Experiment gives undoped ZnO (hexagonal, P63mc) a band gap of 3.35 eV. Calculations on zinc-site copper (site 1 of 2) in zinc oxide (ZnO) (space group P6$_{3}$mc, no. 186) (6.25% Cu doping) with LDA+U yield a calculated largest spacing between adjacent energy levels near the Fermi level of 0.359 eV and a calculated occupied-unoccupied gap of 0.000 eV.
Experimentally, Zn0.6Mg0.4O (alloy, wurtzite, P63mc) has an optical gap of 4.35 eV (film, 298 K, direct-gap plot, excitonic edge, barrier layer, optical transmittance). With PW91, we obtain for Mg2Zn3O5 (space group R3m) a calculated largest spacing between adjacent energy levels near the Fermi level of 1.381 eV and a calculated occupied-unoccupied gap of 1.381 eV.
Calculations on LaYNb2O8 (space group C2) with WC yield a calculated largest spacing between adjacent energy levels near the Fermi level of 3.463 eV and a calculated occupied-unoccupied gap of 3.463 eV.
When CuI (F-43m) is measured, the band gap is 3.0 eV. With GGA-PBEsol, we obtain for gamma-copper(I) iodide a calculated largest spacing between adjacent energy levels near the Fermi level of 1.191 eV and a calculated occupied-unoccupied gap of 1.191 eV.
Experimentally, undoped SrTiO3 (perovskite) has a band gap of 3.2 eV (approximate value). With r2SCAN+rVV10, we obtain for titanium-site bismuth in strontium titanate (SrTiO$_{3}$) (space group R3m, no. 160) (1 in every 7 substituted) (remark: doubtful) a calculated largest spacing between adjacent energy levels near the Fermi level of 1.541 eV.
Calculations on oxygen-site fluorine (site 8 of 8) in VS$_{2}$O$_{8}$ (space group R3, no. 146) (1 in every 24 substituted) with GGA-PBE yield a calculated largest spacing between adjacent energy levels near the Fermi level of 1.365 eV and a calculated occupied-unoccupied gap of 0.128 eV.
In experiments on GeBi2Te4 (R-3m), the band gap is 0.19 eV (trigonal). Calculations on GeBi$_{2}$Te$_{4}$ (space group R-3m, no. 166) with GGA-PBEsol yield a calculated largest spacing between adjacent energy levels near the Fermi level of 0.455 eV and a calculated occupied-unoccupied gap of 0.455 eV.
Experiment gives GaP (F-43m) a band gap of 2.26 eV (300 K). With GGA-PBE, we obtain for 3C-gallium phosphide a calculated largest spacing between adjacent energy levels near the Fermi level of 1.581 eV and a calculated occupied-unoccupied gap of 1.581 eV.
Calculations on a neutral boron vacancy in RbCsB$_{2}$C$_{14}$ (space group Cm, no. 8) (36-atom supercell) with HSE06@PBE yield a calculated largest spacing between adjacent energy levels near the Fermi level of 1.611 eV, a calculated occupied-unoccupied gap of 1.611 eV, a cell spin magnetic moment of 1 μB and a largest atomic spin magnetic moment of 0.289 μB.
Calculations on oxygen-site nitrogen (site 4 of 4) in GaInCu$_{2}$O$_{4}$ (space group P-6m2, no. 187) (1 in every 24 substituted) with HSE yield a calculated largest spacing between adjacent energy levels near the Fermi level of 0.376 eV, a calculated occupied-unoccupied gap of 0.000 eV, a cell spin magnetic moment of 1 μB and a largest atomic spin magnetic moment of 0.320 μB.
Calculations on CdTl$_{2}$GeTe$_{4}$ (space group I-42m, no. 121) with r²SCAN yield a calculated largest spacing between adjacent energy levels near the Fermi level of 0.741 eV and a calculated occupied-unoccupied gap of 0.741 eV.
Calculations on ordered In$_{0.25}$Ga$_{0.75}$S (space group P3m1, no. 156) with rev-vdW-DF2 yield a calculated largest spacing between adjacent energy levels near the Fermi level of 1.156 eV and a calculated occupied-unoccupied gap of 1.156 eV.
With GGA-PBEsol, we obtain for selenium-site bromine in Cu$_{4}$OSe (space group P-43m, no. 215) (1 in every 4 substituted) a calculated largest spacing between adjacent energy levels near the Fermi level of 0.826 eV and a calculated occupied-unoccupied gap of 0.000 eV.
Calculations on Ga substituting for Cd (next to 2 S and 2 Te) in Cd2Zn4S3Te3 (space group Cm) (1 in 6) with PBE+D3 yield a calculated largest spacing between adjacent energy levels near the Fermi level of 0.717 eV and a calculated occupied-unoccupied gap of 0.000 eV.
With HSE03, we obtain for In2GaAlO6 (space group P-6m2) a calculated largest spacing between adjacent energy levels near the Fermi level of 3.003 eV and a calculated occupied-unoccupied gap of 3.003 eV.
Experimentally, undoped SiO2 (P3221) has an optical gap of 9.65 eV (low-loss EELS onset). With SCAN, we obtain for silicon-site boron in alpha-cristobalite silica (1 in every 8 substituted) a calculated largest spacing between adjacent energy levels near the Fermi level of 5.799 eV and a calculated occupied-unoccupied gap of 0.299 eV.
With rev-vdW-DF2, we obtain for germanium-site aluminum (site 1 of 3) in ordered Ge$_{1.5}$Sn$_{1.5}$N$_{4}$ (space group Pm, no. 6) (1 in every 6 substituted) a calculated largest spacing between adjacent energy levels near the Fermi level of 1.018 eV and a calculated occupied-unoccupied gap of 0.000 eV.
Calculations on tin-site antimony in a sheet of Sn$_{2}$TiS$_{6}$ (1 in every 6 substituted) with HSE yield a calculated largest spacing between adjacent energy levels near the Fermi level of 0.540 eV, a calculated occupied-unoccupied gap of 0.362 eV, a cell spin magnetic moment of 1 μB and a largest atomic spin magnetic moment of 0.175 μB.
With HSE06@PBE, we obtain for a neutral selenium vacancy (next to 2 Mo and 1 W) in Mo$_{3}$WS$_{5}$Se$_{3}$ (space group Pm, no. 6) (24-atom supercell) a calculated largest spacing between adjacent energy levels near the Fermi level of 0.842 eV and a calculated occupied-unoccupied gap of 0.842 eV.
Experimentally, InGaZnO4 (R-3m) has a band gap of 3.27 eV (powder, optical gap). Calculations on InGaZnO4 (space group R3m) with DFT-LDA yield a calculated largest spacing between adjacent energy levels near the Fermi level of 1.315 eV and a calculated occupied-unoccupied gap of 1.315 eV.
With PBE0@PBE, we obtain for ordered Mg$_{0.5}$Cd$_{0.5}$S (space group R3m, no. 160) a calculated largest spacing between adjacent energy levels near the Fermi level of 3.613 eV and a calculated occupied-unoccupied gap of 3.613 eV.
With PBEsol+U, we obtain for a neutral oxygen vacancy (next to 2 Hf and 1 Sn) in SnTiHf$_{2}$O$_{8}$ (space group Immm, no. 71) (24-atom supercell) a calculated largest spacing between adjacent energy levels near the Fermi level of 1.184 eV and a calculated occupied-unoccupied gap of 1.184 eV.
With HSE06+D3(BJ), we obtain for ordered MgTe$_{0.25}$Se$_{0.75}$ (space group P-43m, no. 215) a calculated largest spacing between adjacent energy levels near the Fermi level of 3.071 eV and a calculated occupied-unoccupied gap of 3.071 eV.
With HSE, we obtain for Si substituting for Al in AlNbO4 (space group Pnc2) (1 in 4) a calculated largest spacing between adjacent energy levels near the Fermi level of 3.580 eV, a calculated occupied-unoccupied gap of 0.000 eV, a cell spin magnetic moment of 1 μB and a largest atomic spin magnetic moment of 0.181 μB.